{"formula": "hematite (ferric oxide)", "experimental value": "volume = 10.06 Å³/atom (diffraction)", "xc": "PBE+D3", "mean atomic volume [Å³/atom]": 9.9}
{"formula": "zircon-type yttrium orthovanadate", "experimental value": "static permittivity = 11.03 (polycrystal, microwave TE01δ resonator)", "xc": "RPBE", "static dielectric constant": 13.8}
{"formula": "bismuth orthosilicate (Bi4Si3O12)", "sg": "I-43d", "xc": "AM05", "elastic modulus C33 [GPa]": 128, "elastic modulus C44 [GPa]": 49.4, "elastic modulus C66 [GPa]": 49.4}
{"formula": "cubic GaV4Se8", "xc": "vdW-DF2", "spin magnetic moment of V [μ_B]": 1.23}
{"formula": "Sr4V2O4(Se2O5)(SeO3)4", "sg": "Fdd2", "experimental value": "volume = 14.90 Å³/atom (296 K, diffraction)", "xc": "PBE+D3", "mean atomic volume [Å³/atom]": 15.0}
{"formula": "Ba2YInSe5", "sg": "Cmc21", "experimental value": "a = 4.252, b = 18.74, c = 13.271 Å (153 K, diffraction, on the paper's own axes)", "xc": "MS2", "cell parameter a [Å]": 4.278, "lattice parameter b [Å]": 18.924, "c [Å]": 13.357}
{"formula": "CsSbSe2", "sg": "P21/c", "xc": "PBEsol", "theoretical minimum vertical gap between the valence and conduction bands [eV]": 1.41}
{"formula": "EuIn2As2", "sg": "P63/mmc", "xc": "r²SCAN", "spin magnetic moment of Eu [μ_B]": 6.87}
{"formula": "alpha-germanium selenide", "case": "using the r2SCAN-rVV10 relaxed structure", "experimental value": "smallest direct gap = 1.21 eV (orthorhombic layered, 300 K, photoreflectance)", "xc": "PBE0", "theoretical minimum vertical gap between the valence and conduction bands [eV]": 2.00}
{"formula": "zincochromite (zinc chromite)", "xc": "HSE06", "remark": "the highest polar mode's", "TO phonon wavenumber at the Brillouin zone centre [cm^-1]": 610}
{"formula": "D022 niobium trialuminide", "sg": "I4/mmm", "experimental value": "a = 3.845, c = 8.601 Å (diffraction)", "xc": "SCAN", "cell parameter a [Å]": 3.826, "c [Å]": 8.574}
{"formula": "B1 potassium iodide", "experimental value": "shear modulus = 6.21 GPa, Young's modulus = 15.34 GPa (NaCl structure, polycrystal, 298 K, Voigt-Reuss-Hill average of single-crystal constants, from single-crystal elastic constants), Poisson's ratio = 0.29 (polycrystal, 298 K), C11 = 27.4 GPa (cubic, single crystal, 298 K), C12 = 4.5 GPa (295 K)", "xc": "PBE0", "isotropic shear modulus [GPa]": 5.96, "polycrystalline elastic modulus E [GPa]": 15.2, "ν (polycrystalline)": 0.270, "elastic modulus C11 [GPa]": 25.5, "elastic modulus C12 [GPa]": 3.7, "elastic modulus C13 [GPa]": 3.7}
{"formula": "B2 cesium iodide", "case": "using the r2SCAN-rVV10 relaxed structure", "experimental value": "refractive index = 1.79 (emission peak 550 nm)", "xc": "r²SCAN+rVV10 with independent particles and r²SCAN+rVV10's gap, at long wavelengths", "index of refraction (n)": 1.87, "n_max − n_min": 0.000}
{"formula": "rock salt cadmium oxide", "experimental value": "zone-centre TO phonon = 270 cm⁻¹ (cubic)", "xc": "rev-vdW-DF2", "TO phonon wavenumber at the Brillouin zone centre [cm^-1]": 250}
{"formula": "GdAgGe", "sg": "P-62m", "xc": "PBE", "vL [km/s]": 4.03, "vT [km/s]": 2.32, "θD [K]": 275}
{"formula": "CdSc2S4", "sg": "Fd-3m", "xc": "r²SCAN", "ΔHf [eV/atom]": -1.82}
{"formula": "delta-yttrium sulfide", "case": "structure from r2SCAN relaxation", "experimental value": "band gap = 2.58 eV (monoclinic)", "xc": "G₀W₀@PBE", "theoretical band-gap energy [eV]": 2.73}
{"formula": "CsErZnSe3", "sg": "Cmcm", "experimental value": "optical gap = 2.56 eV (for the face normal to the 10.9 Å axis, at an unstated temperature, by optical absorption, on a single crystal)", "xc": "HSEsol", "remark": "4f levels left out", "theoretical minimum vertical gap between the valence and conduction bands [eV]": 3.06}
{"formula": "inverse spinel nickel ferrite", "sg": "Imma", "experimental value": "NiFe2O4 (alloy, Fd-3m): highest zone-centre phonon = 705 cm⁻¹ (295 K, polarized Raman)", "xc": "r²SCAN+D3", "remark": "D3 may have made this false; without LO-TO splitting", "highest optical phonon frequency at Γ [cm^-1]": 680}
{"formula": "delta-molybdenum mononitride", "sg": "P63mc", "experimental value": "shear modulus = 190 GPa (ultrasonic sound velocities)", "xc": "vdW-DF3-opt2", "isotropic shear modulus [GPa]": 220, "polycrystalline elastic modulus E [GPa]": 546, "ν (polycrystalline)": 0.241, "elastic modulus C11 [GPa]": 559, "elastic modulus C12 [GPa]": 200, "elastic modulus C13 [GPa]": 233}
{"formula": "Ba2GaSe4", "sg": "P21/c", "case": "using the r2SCAN-rVV10 relaxed structure", "experimental value": "band gap = 1.63 eV (UV/vis/NIR diffuse reflectance)", "xc": "B3LYP", "theoretical band-gap energy [eV]": 2.32}
{"formula": "K2CuGa3Se6", "sg": "C2/c", "experimental value": "volume = 26.18 Å³/atom (293 K, diffraction)", "xc": "r²SCANh", "mean atomic volume [Å³/atom]": 26.3}
{"formula": "chalcopyrite manganese germanium diarsenide", "xc": "PBE", "cell parameter a [Å]": 5.824, "c [Å]": 11.149}
{"formula": "zinc blende indium antimonide", "sg": "F-43m", "case": "using the r2SCAN-rVV10 relaxed structure", "experimental value": "band gap = 0.17 eV (sphalerite, 300 K, direct)", "xc": "G₀W₀@HSE06", "theoretical band-gap energy [eV]": 0.36}